Within PBEsol, Cd<sub>2</sub>AsCl in #160 (under biaxial strain of +0.8% in the (0001) plane) is found to have a lattice constant a of 4.438 Å, a lattice constant c of 20.26 Å, a density of 4.830 g/cm³, a mean distance to the nearest neighbour of 2.602 Å, a shortest distance from As to its first shell of neighbours of 2.531 Å and a longest distance from As to its first shell of neighbours of 2.570 Å.
NaLaHf<sub>2</sub>S<sub>6</sub> in #38 was studied in MACE-MPA-0 (machine-learned potential) (remark: without LO-TO splitting), where its top optical phonon equals 409 cm-1.
In the lab, unstrained TiAg (P4/mmm) shows a volume of 17.17 Å³/atom (diffraction). B11 TiAg in P4/nmm (+0.8% biaxial strain in the (110) plane) was studied in r2SCAN, where its volume equals 17.2 Å³/atom.
Within HSE06@PBE, ordered AlAs<sub>0.5</sub>Sb<sub>0.5</sub> in #216 (under biaxial strain of -1% in the (001) plane) is found to have a calculated smallest direct gap of 1.139 eV.